DFT results

Within PET-MAD-S 1.6 (machine-learned potential), hcp Cu (P6_3/mmc) is found to have an average volume per atom of 11.5 A^3/atom. When Cu (Fm-3m) is measured, the volume is 11.81 Å³/atom (diffraction). Within PBEsol, TiBaO3 (Amm2) (+1% isotropic strain within the (001) plane) is found to have an average volume per atom of 12.9 A^3/atom. When unstrained TiBaO3 (Amm2) is measured, the volume is 12.85 Å³/atom (diffraction). WSnO5 (Pm) (uniaxially strained by -2.4% along [100]) was studied in PBEsol, where its average volume per atom equals 13.4 A^3/atom. Al2In2PAs3 (Cm) (uniaxially strained by -2.4% along [010]) was studied in PET-OMAD-S (machine-learned potential), where its average volume per atom equals 24.4 A^3/atom. CdIr4 (R-3m) (+1.5% isotropic strain within the (0001) plane) was studied in PBEsol, where its average volume per atom equals 15.2 A^3/atom. SnSi2 (P3m1) was studied in PW91, where its average volume per atom equals 25.2 A^3/atom. B2 ZrCu (uniaxially strained by +1% along [110]) was studied in EAM (force field), where its average volume per atom equals 16.8 A^3/atom. wurtzite BeS was studied in PBEsol, where its average volume per atom equals 14.2 A^3/atom. Au4C2Ge (R3m) was studied in LDA, where its average volume per atom equals 15.2 A^3/atom. ordered Mg0.8Zn0.2O (R-3m) (+3% isotropic strain within the (10-10) plane) was studied in PBE, where its average volume per atom equals 10.2 A^3/atom. Within r2SCAN, Sn2ZrHfO6 (R3m) is found to have an average volume per atom of 14.5 A^3/atom. ordered Mg0.5Zn0.5O (R3m) was studied in rSCAN, where its average volume per atom equals 11.8 A^3/atom. Ti2Zr3Pb5O15 (Cm) was studied in PBEsol, where its average volume per atom equals 13.6 A^3/atom. Within CHGNet 0.3.0 (machine-learned potential), WC-type NbN (P-6m2) is found to have an average volume per atom of 11.1 A^3/atom. Experimentally, NbN (P-6m2) has a volume of 10.44 Å³/atom (diffraction). Within PBEsol, NbScSr2O6 (P4/mmm) is found to have an average volume per atom of 13.1 A^3/atom. Within PBEsol, Fe2CoPt3Ni2 (Pmm2) is found to have an average volume per atom of 12.6 A^3/atom.